SevenNet-0 (machine-learned potential) run on Rh4NiPtAl6 (I4/mmm) finished: aggregate shear-wave velocity VS = 1.898 km s⁻¹, Debye temperature (elastic) = 269.0 K
rVV10 run on Mo4S5Se3 (Pm) finished: lowest zone-center optical phonon frequency (negative if imaginary) = 28.09 cm⁻¹
DFT (PBEsol) run on MgZn3O4 (Cmmm), -1.6% uniaxial deformation along [100] finished: lowest zone-center optical phonon frequency (negative if imaginary) = 137.5 cm⁻¹, orientation-averaged phonon thermal conductivity at 300 K = 9.312 W/(m·K), mean κ_lat of the monoisotopic crystal at T = 300 K = 9.415 W/(m·K)
r2SCAN meta-GGA run on monoclinic H2CdO2, under biaxial strain of +3% in the (001) plane, other dimensions fixed finished: average nearest-neighbor distance = 1.235 Å, smallest first-neighbour distance of cadmium = 2.287 Å, d_max from Cd to its first coordination shell = 2.469 Å
DFT-LDA run on CsRb2Br3 (P-3m1), in the CsRb2Cl3 lattice finished: computed E_gap = 4.16 eV
rev-vdW-DF2 run on AgAlTe2 (Pmn21) finished: volume = 31.8 A^3/atom; vs experiment: AgAlTe2 (I-42d): volume = 29.31 Å³/atom (diffraction)
r2SCAN meta-GGA run on V8Rh (I4/mmm), +2.4% uniaxial strain along [001] finished: cell length a = 8.850 Å, length of lattice vector c = 3.060 Å, crystallographic density Dx = 7.074 g/cm^3, average nearest-neighbor distance = 2.566 Å, smallest first-neighbour distance of rhodium = 2.611 Å, d_max from Rh to its first coordination shell = 2.611 Å
optPBE-vdW run on Ge2Nb2O7 (C2/m) finished: lowest zone-center optical phonon frequency (negative if imaginary) = -114.3 cm⁻¹
HSE06+D3 run on Sr2CdI6 (P-31m), at 1.5 GPa finished: computed lowest direct bandgap = 3.226 eV
DFT-LDA run on Ga3SbN3As (P3m1) finished: computed E_gap = 0.00 eV
r2SCAN meta-GGA run on quaternary Heusler MnCoNiSn (F-43m), +1% biaxial strain in the (001) plane finished: crystallographic density Dx = 8.711 g/cm^3, average nearest-neighbor distance = 2.623 Å, smallest first-neighbour distance of manganese = 2.623 Å, d_max from Mn to its first coordination shell = 2.623 Å, strain perpendicular to the (001) plane = -1.065 %
MS1 run on LiBiOSe (P4/nmm) finished: volume = 17.7 A^3/atom
HSE06 hybrid DFT run on Sr2ScO4 (I4/mmm) finished: bulk elastic modulus = 109 GPa
r²SCAN+D3(BJ) run on AsP (P-3m1) finished: DOS within ~0.2 eV of EF = 0.110 states/eV per atom
SCAN run on TiVC (P4/nmm) finished: volume = 11.6 A^3/atom
r2SCAN meta-GGA run on YNbO4 (P2/c), -2.4% uniaxial deformation along [100] finished: volume = 12.1 A^3/atom; vs experiment: unstrained YNbO4 (C2/c): volume = 12.36 Å³/atom (diffraction)
HSE06 hybrid DFT run on KNaTa2O6 (Fm-3m), (001) plane strained biaxially by -1.5% finished: volume = 12.2 A^3/atom
EAM (force field) run on Ta4CuAu2 (Cmmm) finished: Hill shear modulus = 38.66 GPa, VRH-averaged elastic modulus E = 107.5 GPa, ν (Hill average) = 0.391, vL (polycrystal) = 3.679 km s⁻¹, aggregate shear-wave velocity VS = 1.560 km s⁻¹, Debye temperature (elastic) = 201.7 K
PET-OMAD-S (machine-learned potential) run on Sr3Ca3SnS8 (R-3m) finished: volume = 25.5 A^3/atom
SOGGA run on Hg2GeSiAs4 (I-4), +1% uniaxial strain along [001] (remark: without LO-TO splitting) finished: highest phonon wavenumber at q = 0 (without LO–TO splitting) = 367 cm⁻¹
HSE06 hybrid DFT run on Al2In2PAs3 (C2/m) finished: DOS within ~0.2 eV of EF = 0.319 states/eV per atom
PET-OMat-S (machine-learned potential) run on MgW2Si2 (P4/mbm) finished: E_form = -0.04 eV per atom
HISS run on TaNb2Ag6In3 (Cmmm) finished: computed E_gap = 0.00 eV
RPA@r²SCAN run on TaVB4 (Immm) finished: E_form = -0.69 eV per atom
HSE06 hybrid DFT run on Rb2YScSe4 (P2/m) finished: E_form = -1.88 eV per atom
r²SCAN+rVV10 run on HgCN2 (P21/c), -2.4% uniaxial deformation along [001] finished: cell length a = 5.474 Å, cell parameter along the b axis = 7.026 Å, length of lattice vector c = 6.562 Å, crystallographic density Dx = 6.737 g/cm^3, average nearest-neighbor distance = 1.435 Å, smallest first-neighbour distance of nitrogen = 1.187 Å; vs experiment: HgCN2 (P21/c): a = 5.552 Å (diffraction by Liu et al., on the paper's own axes)
PBEsol+SOC run on MgSnTe2 (P3m1) finished: directional harmonic mean hole mass ⟨1/mh*⟩⁻¹ = 0.432 m0
PET-MAD-S 1.6+D3(BJ) (machine-learned potential) run on BiSF (Pnma) finished: volume = 18.7 A^3/atom
PBEsol+D3(BJ) run on Hg8S6TeSe (Pm) finished: computed E_gap = 0.00 eV
r2SCAN meta-GGA run on Sn2HfSiO8 (Imm2) finished: E_form = -2.48 eV per atom
DFT (PBEsol) run on PtNi3O6 (R3), under biaxial strain of +3% in the (0001) plane, other dimensions fixed finished: max. atomic spin moment ms = 1.306 μB, ΔE vs. the undeformed cell = 26.15 meV per atom, avg. in-plane stress (+ = tension) = 13.73 GPa
r²SCANh run on CdZn5Te6 (P3m1), in the MgZn5Te6 lattice finished: computed E_gap = 2.05 eV